First-principles data

- Mg3HgO4 (P-6m2, hexagonal): DFT (PBEsol) theoretical min. direct gap 0.297 eV
- RbTaN2 (R-3m, rhombohedral): PBE0@PBE theoretical min. direct gap 3.535 eV; vs experimental value: RbTaN2 (Pbca): band gap 2.5 eV (powder, diffuse reflectance)
- KNa2Au3SbP (R3m, rhombohedral), -1.6% biaxial strain in the (0001) plane: SOGGA11-X theoretical min. direct gap 2.197 eV
- wurtz-stannite Cu2CdSiS4, -0.75% uniaxial strain along [010]: evGW@r²SCAN (remark: doubtful: the differences between the cells may be largely numerical noise or rounding) theoretical min. direct gap 2.078 eV; vs experimental value: unstrained Cu2CdSiS4 (Pmn21): band gap 2.52 eV (powder, UV/Vis/NIR diffuse reflectance)